NbCu$_{7}$ intermetallic [Fm-3m] was studied in DFT (r2SCAN), where its total magnetic moment per atom equals 0.23 μ_B/atom.
Within DFT (PBEsol), TiCo$_{4}$Ga$_{3}$ intermetallic [I4/mmm] (9 GPa) is found to have a total magnetic moment per atom of 0.11 μ_B/atom.
Within DFT-LDA, yttrium manganese iron germanide (YMnFeGe$_{2}$) [I-4m2] is found to have a total magnetic moment per atom of 0.55 μ_B/atom.
Mn$_{3}$Ir intermetallic [I4/mmm] was studied in DFT (PBEsol), where its total magnetic moment per atom equals 0.34 μ_B/atom.
barium osmium platinum oxide (BaOsPtO$_{6}$) [P-31c] was studied in hybrid DFT (HSE06), where its total magnetic moment per atom equals 0.22 μ_B/atom.
Within DFT (PBEsol), calcium ruthenium copper oxide (Ca$_{2}$RuCuO$_{6}$) [R3] (remark: doubtful) is found to have a total magnetic moment per atom of 0.10 μ_B/atom.
RaCr$_{2}$Bi$_{2}$ intermetallic [I4/mmm] was studied in DFT (PBEsol) (remark: not the ground state), where its total magnetic moment per atom equals 1.59 μ_B/atom.
Within DFT (PBEsol), Fe$_{5}$Pt$_{4}$Ni intermetallic [P4/mmm] (under uniaxial strain of +1.5% in the [001] direction, other dimensions fixed) is found to have a total magnetic moment per atom of 1.61 μ_B/atom.
Within DFT-LDA, AgCo$_{4}$ intermetallic [I4/m] is found to have a total magnetic moment per atom of 1.31 μ_B/atom.
strontium copper oxide (SrCuO$_{2}$) [Cmcm] (uniaxial strain ε = -2% along [010]) was studied in r2SCAN+rVV10, where its total magnetic moment per atom equals 0.25 μ_B/atom.
Within DFT-LDA, IrMn intermetallic [P4/mmm] (+0.5% equibiaxial strain in (001)) is found to have a total magnetic moment per atom of 0.00 μ_B/atom.
Within DFT (PBEsol), cobalt magnesium germanide (Co$_{4}$Mg$_{3}$Ge) [P4/mmm] (10 GPa) (remark: doubtful) is found to have a total magnetic moment per atom of 0.10 μ_B/atom.
NbV$_{2}$Pb$_{6}$ intermetallic [C222] was studied in DFT (r2SCAN), where its total magnetic moment per atom equals 0.50 μ_B/atom.
Cr4Al11 [P-1] (+2.4% uniaxial strain along [100]) was studied in DFT (PBEsol), where its total magnetic moment per atom equals 0.29 μ_B/atom.
Within DFT (r2SCAN), CrAlF6 [P4/mmm] (P4/mmm order with 33% unlike pairs) is found to have a total magnetic moment per atom of 0.38 μ_B/atom.
Within hybrid DFT (HSE06), MoCoPt$_{2}$ intermetallic [Pmm2] (spiral magnetic structure, 90° turn angle) is found to have a total magnetic moment per atom of 0.00 μ_B/atom.
Within DFT (PBEsol), CoPtCu$_{5}$ intermetallic [Cm] (-1% equibiaxial strain in (001)) is found to have a total magnetic moment per atom of 0.23 μ_B/atom.
Within vdW-DF-cx, C$_{10}$H$_{14}$N$_{4}$NiO$_{10}$ [P-1] (2 GPa) is found to have a total magnetic moment per atom of 0.05 μ_B/atom.
Fe7Pt9 [I4/mmm] was studied in hybrid DFT (HSE06) (remark: not the ground state), where its total magnetic moment per atom equals 0.27 μ_B/atom.
Within DFT (r2SCAN), cobalt gallium germanide (Co$_{4}$Ga$_{3}$Ge) [P4/mmm] (10 GPa) is found to have a total magnetic moment per atom of 0.26 μ_B/atom.
cesium europium telluride (CsEuTe$_{2}$) [P6$_{3}$/mmc] (uniaxial strain ε = +2.4% along [0001]) was studied in PBEsol+SOC, where its total magnetic moment per atom equals 1.55 μ_B/atom.
Within r2SCAN+rVV10, CrSeBr [C2/m] is found to have a total magnetic moment per atom of 1.00 μ_B/atom.
MnFe$_{2}$Pd$_{2}$Ni$_{7}$ intermetallic [Pmm2] (+3% equibiaxial strain in (001)) was studied in DFT (PBEsol), where its total magnetic moment per atom equals 1.20 μ_B/atom.
Within DFT-LDA, Fe$_{5}$Mn$_{3}$ intermetallic [I4/mmm] is found to have a total magnetic moment per atom of 1.57 μ_B/atom.
C$_{14}$H$_{8}$Fe$_{2}$N$_{6}$O$_{4}$S$_{4}$ [P-1] was studied in SCAN, where its total magnetic moment per atom equals 0.05 μ_B/atom.
Within rVV10, C$_{8}$H$_{28}$F$_{6}$N$_{2}$O$_{4}$V$_{2}$ [P-1] (2 GPa) is found to have a total magnetic moment per atom of 0.04 μ_B/atom.
In experiments on Fe2AlB2 (Cmmm), the saturation moment per atom is 0.48 μB (2 K, saturation magnetisation). iron aluminum boride (Fe$_{2}$AlB$_{2}$) [Cmmm] (parallel spin alignment) was studied in DFT (r2SCAN), where its total magnetic moment per atom equals 0.60 μ_B/atom.
Within DFT (PBEsol), Ni$_{5}$Ag$_{3}$ intermetallic [Fmmm] is found to have a total magnetic moment per atom of 0.26 μ_B/atom.
rutile MoO2 [P42/mnm] (-0.75% biaxial strain in the (110) plane) was studied in TM, where its total magnetic moment per atom equals 0.67 μ_B/atom.
Within hybrid DFT (HSE06), iron copper silicide (FeCuSi) [Cmcm] (4 GPa) is found to have a total magnetic moment per atom of 0.00 μ_B/atom.
La2TbAg [#139] was studied in DFT (r2SCAN), where its total magnetic moment per atom equals 1.68 μ_B/atom.
Within SCAN+rVV10, NbFe$_{4}$Rh intermetallic [F-43m] (↑↑↓↓) is found to have a total magnetic moment per atom of 0.00 μ_B/atom.